cubic spinel zinc indate, under uniaxial strain of -2% in the [110] direction; PET-OMAD-S (machine-learned potential); cell volume per atom: 12.6 Å3/atom
BaMgC2O6 (R-3c), at 16 GPa; PET-OMAD-S (machine-learned potential); cell volume per atom: 10.3 Å3/atom [measured: BaMgC2O6 (R32) at ambient pressure: volume = 12.21 Å³/atom (diffraction)]